Ga3PAsSb(11-20) surface (P3m1, No. 156), 6.1 Å slab by DFT-PBE (remark: doubtful: it includes the strain energy of another functional's geometry) => surface energy per unit area 0.52 J/m^2
Y2ScAlO6 (R3, No. 146), neutral vacancy on the O sublattice (next to 1 Al, 1 Sc and 2 Y), 40-atom simulation cell, with respect to the elemental phases by SevenNet-l3i5 (machine-learned potential) => ΔE_f 7.37 eV
wurtzite CdSe (P63mc), (10-10) surface, 14.9 Å film by PBE+D3(BJ) => E_vac − E_VBM 5.66 eV; vs experiment: CdSe (wurtzite, P63mc): ionisation energy 6.5 eV
arsenic selenide (As2Se3), neutral vacancy on the As sublattice in a sheet, 30 atoms per supercell by DFT-PBE (remark: doubtful) => EA 4.49 eV
NbVO5 (Cm, No. 8), Sn dopant on a Nb site, 1 out of 4 by DFT-r2SCAN (remark: doubtful) => calculated maximum gap around the Fermi energy 1.971 eV
Al3GaO6 (R3, No. 146), neutral vacancy on the O sublattice (site 1 of 2), 40-atom simulation cell, with respect to the elemental phases by PBE+D3(BJ) (remark: doubtful: it includes the strain energy of another functional's geometry) => ΔE_f 6.54 eV
HfTiN (Pmn21) by DFT-PBEsol => formation energy per atom -1.41 eV per atom
carbon (C), B at a substitutional site in a sheet, +2% in-plane biaxial strain, 3.12% B doping by DFT (LDA) (remark: doubtful: the moment doesn't fit the electron count, so bands are partly filled on this k-mesh) => total spin magnetic moment of the cell 0.556 μ_B, largest atomic spin magnetic moment 0.015 μ_B
Nb2Br7Cl (Cm, No. 8) by PBE+D3(BJ) => bulk modulus B_0 16 GPa
arsenic(III) sulfide (As2S3) (P-1, No. 2) by PBE+D3(BJ) => mean atomic volume 23.6 Å³ per atom; vs experiment: volume 24.42 Å³/atom (diffraction)
Al2O3 (R-3), (11-20) surface, 9.6 Å film by BLYP+D3(BJ) => E_vac − E_VBM 7.11 eV
InGaTe2 (R-3m, No. 166), Zn dopant on a Ga site, 1 out of 7 by PET-MAD-S 1.6 (machine-learned potential) => ΔE_sub -0.16 eV